First-principles data

1. MgZn2O3 [P3m1], P3m1 order with 17% unlike pairs: HSE06@PBE theoretical smallest direct gap 2.872 eV [experiment: MgZn2O3 (alloy, P63mc): band gap 3.99 eV (film, optical transmission)]
2. HfSeTe [#156], +2% [11-20] uniaxial strain: PBE+D3(BJ) volume 26.7 Å³ per atom
3. fresnoite (Ba2TiSi2O8): r2SCAN theoretical band gap 4.42 eV
4. Mo2PtAg [#25], -2.4% [010] uniaxial strain: PET-OMat-S (machine-learned potential) energy relative to the unstrained cell 8.733 meV/atom, uniaxial stress, positive in tension -7.421 GPa
5. SnGeSe2 [#123]: PBE formation energy -0.29 eV per atom
6. stishovite (SiO2) [P42/mnm]: PET-MAD-S 1.6 (machine-learned potential) elastic constant C44 256.1 GPa [experiment: C44 252 GPa (stishovite (rutile structure), 298 K)]
7. TiNbCo6 [P4/mmm], +2% uniaxial strain along [001], other dimensions held: PBE density of states within about 0.2 eV of the Fermi level 1.147 states/eV per atom
8. Li4TeO5 [P-1]: PBE mean electron effective mass 0.65 electron masses
9. HfSnTe4 [#164]: rev-vdW-DF2 elastic constant C33 27.70 GPa, elastic constant C44 6.74 GPa, Poisson's ratio (Hill average) 0.290
10. HfSiC2 [P3m1]: PBEsol hole mass (harmonic mean over directions) 0.772 m_e
11. VPO5 [#129]: PBEsol volume 11.8 Å³ per atom [experiment: VPO5 (Pnma): volume 11.87 Å³/atom (diffraction)]
12. HfZr3O8 [#115]: GW (G0W0 from PBE) theoretical band gap 5.65 eV
13. Ga3AlP2As2 [#8], -1.5% [001] uniaxial strain: PBE longest distance from Al to its first shell of neighbours 2.463 Å, mean transverse strain 0.343 %
14. GeCO4 [#9]: PBEsol volume 11.1 Å³ per atom
15. Pb2ZrTiO6 [R3m], -1% biaxial strain in the (0001) plane: LDA mean electron effective mass 1.20 electron masses
16. TiW [#65], -2% (001) biaxial strain: PET-OMat-S (machine-learned potential) energy relative to the unstrained cell 9.690 meV/atom, mean in-plane stress, positive in tension -5.102 GPa